Computed values

TiSnAs2Te2 (100) (Imm2, No. 44), 3.6 Å film
functional: DFT-PBE
ionization potential: 4.9 eV

CdMnS2 (11-20) (R3m, No. 160), 6.1 Å film
functional: DFT-PBE
remark: not the ground state
ionization potential: 4.7 eV

SrGeMoO6 (11-20) (P312, No. 149), 10.3 Å film
functional: HSE06@PBE
ionization potential: 8.4 eV

YAl2N3 (Cmc21), (110) surface, 5.0 Å film
functional: DFT-HSE06
ionization potential: 4.1 eV

BiSbSeTe2 (R3m, No. 160), free-standing 2D crystal, 2 layers
functional: r2SCAN+D3(BJ)
remark: doubtful
ionization potential: 4.6 eV

Na2PS3 (110) (C2/m, No. 12), 11.1 Å film
functional: LAK
ionization potential: 5.3 eV

InS, free-standing 2D crystal
functional: RPBE
ionization potential: 6.3 eV

GaAl2P3 (11-20) (P3m1, No. 156), 7.7 Å film
functional: DFT-PBEsol
ionization potential: 5.6 eV

Pb3SeTe2 (110) (I4/mmm, No. 139), 9.5 Å film
functional: DFT-PBEsol
ionization potential: 4.5 eV

In2NP (11-20) (P3m1, No. 156), 3.9 Å film
functional: HSE03
ionization potential: 5.8 eV

Bi3SbTe6 (Pm, No. 6), free-standing 2D crystal, 1 layer
functional: PBE+D3(BJ)
ionization potential: 5.2 eV

WS3 (P4/ncc), sheet, 1 layer
functional: DFT (LDA)
ionization potential: 6.0 eV

4H-SnS2, free-standing 2D crystal, 2 layers
functional: r2SCAN+D3(BJ)
ionization potential: 7.0 eV
observed: SnS2 (P-3m1): ionisation energy 6.44 eV (single crystal, 300 K, slight surface contamination, possible band bending, XPS)

Pb2SeTe (010) (Pmc2_1, No. 26), 15.0 Å film
functional: DFT-PBEsol
ionization potential: 3.7 eV

3R-WS2 (R3m, No. 160), free-standing 2D crystal, 1 layer
functional: rev-vdW-DF2
ionization potential: 5.9 eV
observed: WS2 (R3m): ionisation energy 5.74 eV (film, 1 layer)

AlN (F-43m), (110) surface, 7.8 Å film
functional: LAK
ionization potential: 5.7 eV
observed: AlN (P63mc): ionisation energy 9.5 eV (air-exposed epitaxial film, unchanged after sputter and anneal, synchrotron ARUPS)

ZnSiN2 (11-20) (R3m, No. 160), 4.6 Å film
functional: DFT-PBEsol
ionization potential: 5.6 eV

B1 CaS (110), 10.0 Å film
functional: DFT-r2SCAN
ionization potential: 4.5 eV

CrSBr (Pmmn), sheet, 1 layer
functional: DFT (LDA)
ionization potential: 6.0 eV

Janus SnSSe (P3m1), sheet, 2 layers
functional: DFT (LDA)
remark: doubtful
ionization potential: 6.5 eV

Hg2MgSTe2 (100) (Imm2, No. 44), 4.5 Å film
functional: DFT-PBEsol
ionization potential: 5.3 eV

In2GaAs3 (Cc), (010) surface, 19.0 Å film
functional: HSEsol
ionization potential: 5.3 eV

tetradymite-type Sb2SeTe2, free-standing 2D crystal, 2 layers
functional: PW91
ionization potential: 4.8 eV

hexagonal Lu2O3 (0001), 5.7 Å film
functional: rSCAN
ionization potential: 6.8 eV

HfSSe (R3m, No. 160), free-standing 2D crystal, 3 layers
functional: PBE+D3(BJ)
remark: doubtful
ionization potential: 6.3 eV

La2YLuO6 (P3m1), (11-20) surface, 3.8 Å film
functional: DFT-PBE
ionization potential: 4.3 eV

TiSiO4 (100) (C2/m, No. 12), 8.9 Å film
functional: DFT-r2SCAN
ionization potential: 6.0 eV

M-type LuTaO4 (010), 5.4 Å film
functional: DFT-PBE
ionization potential: 7.2 eV

CsKBr2 (11-20) (R-3m, No. 166), 7.4 Å film
functional: HSE06@PBE
ionization potential: 6.1 eV

Ag2ClBr (11-20) (R-3m, No. 166), 7.9 Å film
functional: HSE06@PBE
ionization potential: 6.7 eV

rock-salt SrO (Fm-3m), (001) surface, 10.4 Å film
functional: HSE06@PBE
ionization potential: 4.8 eV

SnSiO4 (I41/amd), (110) surface, 11.6 Å film
functional: HSE06@PBE
ionization potential: 9.3 eV